Computed values

r²SCAN+rVV10 gives ZrPTe in P4/nmm an average Bader volume of Zr of 14.0 Å3, an average Bader volume of P of 18.2 Å3 and an average Bader volume of Te of 36.2 Å3.
r²SCAN+rVV10 predicts that monoclinic CsCaHgCl₅ in C2/c has a Hg–Cl nearest-neighbor distance of 2.51 Å, a Ca–Cl nearest-neighbor distance of 2.63 Å and a Cs–Cl nearest-neighbor distance of 3.37 Å.
r²SCAN+rVV10 predicts that tetragonal Tl₂OsBr₆ in I4/mmm has a net spin moment of 0.00 μB/atom.
r2SCAN gives monoclinic Zr₄Ru₂In₅ in P2/m a wavelength of the reflectance dip of 420 nm and a reflectivity at the dip wavelength of 49 %.
r²SCAN+rVV10 gives Ca3AlSb3 in Pnma an electron effective mass along the b axis of 0.14 m_e, a m_e* along a of 0.69 m_e and an electron mass parallel to the c-axis of 1.5 m_e.
r2SCAN gives Ag9GaSe6 in P213 an Ag 4d PDOS per atom integrated over occupied states of 9.8, a VBM-referenced center of mass of the occupied Ag 4d partial DOS of -3.68 eV, a Ga 4s PDOS per atom integrated over occupied states of 1.0, a VBM-referenced center of mass of the occupied Ga 4s partial DOS of -7.55 eV, a Ga 4p PDOS per atom integrated over occupied states of 1.8 and a Se 4p PDOS per atom integrated over occupied states of 4.8.
r2SCAN predicts that orthorhombic Ca₂Ni₂Sn in Cmmm has a Ni spin moment magnitude (with SOC) of 0.36 μ_B.
r2SCAN predicts that SrLu2O4 in Pnma has an average net Bader charge per Sr atom of 1.57 e, an average net Bader charge per Lu atom of 2.15 e and an average net Bader charge per O atom of -1.47 e.
r²SCAN+U predicts that monoclinic Li₃Ni₂CoO₆ in C2/m has a Ni–O nearest-neighbor distance of 1.90 Å, a Co–O nearest-neighbor distance of 1.91 Å and a Li–O nearest-neighbor distance of 1.99 Å.
r2SCAN predicts that orthorhombic gallium trifluoride in Pnma has a V/N of 11.8 Å³/atom. Measurements on GaF3 (R-3c) find a volume of 11.77 Å³/atom (293 K, diffraction).
r2SCAN gives monoclinic Na₃Cd₂SbS₆ in C2/m a calculated VBM–CBM gap of 1.10 eV.
r2SCAN gives TiIr5Al4 in P4/mmm a modulus of rigidity of 129 GPa, a Young's modulus of 331 GPa, a lateral contraction ratio ν of 0.28, a density ρ of 13.5 g/cm^3, a B of 250 GPa and an elastic anisotropy index Aᵁ of 0.11.
r2SCAN gives Sc2AsS in P63/mmc an imaginary part of the interband dielectric function at 3 eV of 6.1 and an imaginary part of the interband dielectric function at 5 eV of 8.1.
r2SCAN gives orthorhombic Pd₅Zn₂In in Pbam an average net Bader charge per Pd atom of -0.35 e, an average net Bader charge per Zn atom of 0.52 e and an average net Bader charge per In atom of 0.72 e.
r²SCAN+rVV10 gives C20H15FN2O2 in P-1 an electron band mass of 17.00 m_e.
r2SCAN gives orthorhombic Ni₅Ag₃ in Cmmm a Ni 3d contribution to N(E_F) in states per eV per Ni atom of 1.06 and an Ag 4d contribution to N(E_F) in states per eV per Ag atom of 0.11.
r²SCAN+rVV10 gives monoclinic Na₃CeNp₂Se₆ in C2/m an electron band mass of 0.59 m_e.
r²SCAN+rVV10 predicts that monoclinic Pa₂ZrSe₆ in C2/m has a Pa spin moment magnitude (with SOC) of 0.77 μ_B.
r2SCAN predicts that tetragonal ordered Zr₀.₅Ti₀.₅V₂ in I-4m2 has a resistivity–mean free path product along the worst axis of 13.3 ×10⁻¹⁶ Ω m².
r2SCAN predicts that NaBaClF2 in P4mm has a r2SCAN band gap without spin-orbit coupling of 6.26 eV.
r²SCAN+rVV10 gives orthorhombic ordered Mg₀.₇₅Hg₀.₂₅Se in Pmn2₁ an n-type DOS effective mass of 0.21 m_e, an effective density of states at the conduction band edge at 300 K of 2.4e+18 per cm³, an energy offset of the second conduction band from the first of 0.74 eV, a hole effective mass of 1.6 m_e, a m_dh* of 2.1 m_e and a N_v at 300 K of 7.5e+19 per cm³.
r2SCAN gives monoclinic PdPt₅B₃ in C2/m a heat of formation of -0.24 eV per atom.
r2SCAN predicts that orthorhombic LaNi₂Sn in Pmma has an average net Bader charge per La atom of 1.39 e, an average net Bader charge per Ni atom of -0.43 e and an average net Bader charge per Sn atom of -0.53 e.
r²SCAN+rVV10 predicts that monoclinic C₉H₂₁Bi in Pc has a dE_g/dP of -85.4 meV/GPa, a calculated ∂E_g/∂(ln V) of 0.79 eV, a calculated hydrostatic deformation potential of the lowest direct gap (dE/d ln V) of 0.84 eV and a B of 9.2 GPa.